Computed values

| formula | space group | system | observed | functional | remark | result |
|---|---|---|---|---|---|---|
| VTa | R-3m | - | - | PBEsol | - | ρ 12.00 g/cc; average nearest-neighbor distance ⟨d_NN⟩ 2.774 angstrom; lattice parameter a 2.891 angstrom; unit cell dimension c 13.29 angstrom; mean distance between the vanadium site and the 12 closest atoms 2.833 angstrom |
| NiAs-type platinum monobismuthide | - | - | a = 4.31, c = 5.49 Å (NiAs type) | PBEsol | - | ρ 14.84 g/cc; average nearest-neighbor distance ⟨d_NN⟩ 2.805 angstrom; lattice parameter a 4.366 angstrom; unit cell dimension c 5.480 angstrom; mean distance between the bismuth site and the 6 closest atoms 2.869 angstrom |
| CaMgH₄ | P4/mmm | - | - | PBEsol | - | ρ 1.776 g/cc; average nearest-neighbor distance ⟨d_NN⟩ 2.146 angstrom; lattice parameter a 3.551 angstrom; unit cell dimension c 5.074 angstrom; mean distance between the hydrogen site and the 10 closest atoms 2.385 angstrom |
| Sn | Pm-3m | - | Sn (white tin, I41/amd): density = 7.29 g/cm³ (288 K) | PBE | - | ρ 6.690 g/cc; average nearest-neighbor distance ⟨d_NN⟩ 3.089 angstrom; lattice parameter a 3.089 angstrom; mean distance between the tin site and the 3 closest atoms 3.089 angstrom |
| HgZnSeTe | R3m | - | - | PBE | - | ρ 6.554 g/cc; average nearest-neighbor distance ⟨d_NN⟩ 2.585 angstrom; lattice parameter a 4.398 angstrom; unit cell dimension c 21.45 angstrom; mean distance between the mercury site and the 4 closest atoms 2.750 angstrom |
| low quartz (silicon(IV) oxide) | - | P = 5 GPa | SiO2 (β-quartz (low-temperature form, trigonal), P3121) at ambient pressure: density = 2.65 g/cm³ (293 K) | PBE | - | ρ 2.788 g/cc; average nearest-neighbor distance ⟨d_NN⟩ 1.620 angstrom; shortest Si–X distance (X any atom) 1.620 angstrom |
| MoRu₂Al | Fm-3m | - | - | PBE | - | ρ 9.445 g/cc; average nearest-neighbor distance ⟨d_NN⟩ 2.648 angstrom; lattice parameter a 6.114 angstrom; mean distance between the molybdenum site and the 8 closest atoms 2.648 angstrom |
| Ti₃Ni₃GeSi₂ | P-6 | - | - | PBE | - | ρ 6.138 g/cc; average nearest-neighbor distance ⟨d_NN⟩ 2.436 angstrom; lattice parameter a 6.171 angstrom; unit cell dimension c 3.679 angstrom; mean distance between the nickel site and the 12 closest atoms 2.661 angstrom |
| InAlN₂ | P3m1 | - | - | PBEsol | - | ρ 5.480 g/cc; average nearest-neighbor distance ⟨d_NN⟩ 1.953 angstrom; lattice parameter a 3.304 angstrom; unit cell dimension c 5.442 angstrom; first-shell ⟨d⟩ at the Al site 1.868 angstrom |
| CdIn2Se2Te2 | Fmm2 | - | - | PBE | - | ρ 5.311 g/cc; average nearest-neighbor distance ⟨d_NN⟩ 2.724 angstrom |
| trigonal elemental selenium | P3₁21 | P = 1 GPa | Se (α, blue, hexagonal, P3121) at ambient pressure: density = 4.79 g/cm³ (293 K) | r2SCAN | - | ρ 4.886 g/cc; average nearest-neighbor distance ⟨d_NN⟩ 2.385 angstrom; shortest Se–X distance (X any atom) 2.385 angstrom |
| AlIn₂GaO₆ | R3 | - | - | PBEsol | - | ρ 6.458 g/cc; average nearest-neighbor distance ⟨d_NN⟩ 1.974 angstrom; lattice parameter a 5.232 angstrom; unit cell dimension c 13.74 angstrom; mean distance between the aluminum site and the 6 closest atoms 1.946 angstrom |
| TaTi₃Si₂Ge₂ | Pmmm | - | - | PBE | - | ρ 6.924 g/cc; average nearest-neighbor distance ⟨d_NN⟩ 2.617 angstrom; lattice parameter a 3.652 angstrom; lattice parameter b 4.578 angstrom; unit cell dimension c 7.545 angstrom; mean distance between the tantalum site and the 12 closest atoms 2.849 angstrom |
| WMo2N3 | P-6m2 | - | - | PBEsol | - | ρ 11.73 g/cc; average nearest-neighbor distance ⟨d_NN⟩ 2.158 angstrom; lattice parameter a 2.829 angstrom; unit cell dimension c 17.06 angstrom |
| InAgTi2O6 | I-42m | - | - | r2SCAN | - | ρ 6.202 g/cc; average nearest-neighbor distance ⟨d_NN⟩ 2.037 angstrom; lattice parameter a 5.364 angstrom; unit cell dimension c 7.712 angstrom; mean distance between the indium site and the 4 closest atoms 2.178 angstrom |
| Sn₃Si₄Ge₇ | R3m | R3m-ordered, unlike-pair fraction 43% | - | PBEsol | - | ρ 4.783 g/cc; average nearest-neighbor distance ⟨d_NN⟩ 2.446 angstrom; lattice parameter a 4.087 angstrom; unit cell dimension c 70.32 angstrom |
| Cd3Mg2S5 | R3m | - | - | PBE | - | ρ 3.644 g/cc; average nearest-neighbor distance ⟨d_NN⟩ 2.506 angstrom; lattice parameter a 4.132 angstrom; unit cell dimension c 50.50 angstrom; mean distance between the magnesium site and the 4 closest atoms 2.488 angstrom |
| Al5PAs4 | R3m | - | - | r2SCAN | - | ρ 3.456 g/cc; average nearest-neighbor distance ⟨d_NN⟩ 2.429 angstrom; lattice parameter a 3.985 angstrom; unit cell dimension c 48.80 angstrom; mean distance between the aluminum site and the 4 closest atoms 2.440 angstrom |
| Cr₂OSe | P-4m2 | - | - | LDA | not the ground state | ρ 5.621 g/cc; average nearest-neighbor distance ⟨d_NN⟩ 2.038 angstrom; lattice parameter a 3.206 angstrom; unit cell dimension c 5.719 angstrom; mean distance between the chromium site and the 2 closest atoms 1.909 angstrom |
| bulk Janus 3R-MoSSe | - | - | - | PBE+D3(BJ) | - | ρ 6.264 g/cc; average nearest-neighbor distance ⟨d_NN⟩ 2.444 angstrom; lattice parameter a 3.216 angstrom; unit cell dimension c 18.38 angstrom; mean distance between the molybdenum site and the 6 closest atoms 2.464 angstrom |
| Nb₅Te₄ | I4/m | - | a = 10.231, c = 3.719 Å (diffraction) | r2SCAN | - | ρ 8.127 g/cc; average nearest-neighbor distance ⟨d_NN⟩ 2.806 angstrom; lattice parameter a 10.37 angstrom; unit cell dimension c 3.704 angstrom; mean distance between the tellurium site and the 6 closest atoms 2.855 angstrom |
| silver antimony diselenide (AgSbSe₂) | P3m1 | - | AgSbSe2 (halite, Fm-3m): density = 6.6 g/cm³ | PBEsol | - | ρ 5.577 g/cc; average nearest-neighbor distance ⟨d_NN⟩ 2.596 angstrom; lattice parameter a 4.675 angstrom; unit cell dimension c 6.097 angstrom; mean distance between the silver site and the 5 closest atoms 2.861 angstrom |
| Pd₂Ni₂GeSi₃ | Pm | - | - | PBEsol | - | ρ 7.463 g/cc; average nearest-neighbor distance ⟨d_NN⟩ 2.332 angstrom; lattice parameter a 5.408 angstrom; lattice parameter b 3.414 angstrom; unit cell dimension c 5.870 angstrom; conventional unit cell angle β 90.38 deg |
| PdAl₂Si₂ | P-3m1 | - | - | LDA | - | ρ 4.325 g/cc; average nearest-neighbor distance ⟨d_NN⟩ 2.454 angstrom; lattice parameter a 3.633 angstrom; unit cell dimension c 7.272 angstrom; mean distance between the silicon site and the 7 closest atoms 2.581 angstrom |